Simulation summary

Mg2ZnSSe2 [P3m1] by r2SCAN => volume 23.9 Å³/atom
wurtzite AlAs, +2.4% strain along the [0001] axis, no transverse cell relaxation by HSE06 => theoretical smallest direct gap 2.535 eV; vs measured: unstrained AlAs (zinc blende, F-43m): smallest direct gap = 2.9 eV (photoresponse of surface barrier contact)
rhombohedral MgO7Zn6 [R3m, rhombohedral] by r2SCAN => energy of formation -1.80 eV/atom
B19 IrW, (100) biaxial strain, ε = -1.5% by PBEsol (remark: without LO-TO splitting) => top optical phonon 204 cm-1
monoclinic Au2F8LiNa [C2/m, monoclinic], (001) biaxial strain, ε = +1.2% by HSE06 => volume 15.0 Å³/atom
cubic CuMgScZn [F-43m, cubic] by PBEsol => elastic constant C44 68.34 GPa, Drude plasma energy (mean over directions) 5.232 eV, resistivity times mean free path, ρλ (mean over directions) 11.02 10⁻¹⁶ Ω m², Poisson's ratio (Hill average) 0.265, longitudinal speed of sound in a polycrystal 5.309 km/s, transverse speed of sound in a polycrystal 3.002 km/s
orthorhombic K2PdSe2 [Immm, orthorhombic] by r²SCAN+D3(BJ) => static permittivity 9.0
tetragonal Ag2MgS4Si [I-42m, tetragonal] by B3PW91 => theoretical smallest direct gap 3.065 eV
tetragonal Ir5Pt3 [P4/mmm, tetragonal] by r²SCAN-L => volume 15.0 Å³/atom
orthorhombic Nb2Pd3 [Immm, orthorhombic], under uniaxial strain of +3% in the [010] direction by r2SCAN => lattice constant a 2.765 Å, lattice constant b 4.117 Å, lattice constant c 14.02 Å, density 10.51 g/cm³, mean distance to the nearest neighbour 2.735 Å, shortest distance from Nb to its first shell of neighbours 2.727 Å
tetragonal CdSb2 [P43212, tetragonal] by HSE06 => theoretical smallest direct gap 1.169 eV, hole mass (harmonic mean over directions) 0.406 m_e, shear modulus (Hill average) 17.80 GPa, Young's modulus (Hill average) 46.07 GPa, elastic constant C11 55.82 GPa, elastic constant C12 29.26 GPa
tetragonal ordered Ba0.8Ca0.2Te [I4/mmm, tetragonal], using the Sr4CaTe5 cell parameters by r2SCAN (remark: without LO-TO splitting) => top optical phonon 200 cm-1
Pb2SeTe [R-3m] by HSE06 => theoretical smallest direct gap 0.967 eV; vs measured: PbSe0.5Te0.5 (alloy, Fm-3m): band gap = 0.3 eV (300 K, optical gap)
trigonal S2SeTeZr2 [P3m1, trigonal], (0001) in-plane biaxial strain of +1.5%, no out-of-plane cell relaxation by HSE06+D3(BJ) => theoretical band gap 0.00 eV
monoclinic Nb2PdS4Se2 [C2/m, monoclinic] by r²SCAN+D3(BJ) => volume 20.1 Å³/atom
rhombohedral FeNb2Zn3 [R-3m, rhombohedral] by r2SCAN => density of states within about 0.4 eV of the Fermi level 0.748 states/eV per atom, largest spin moment on one atom 2.659 μB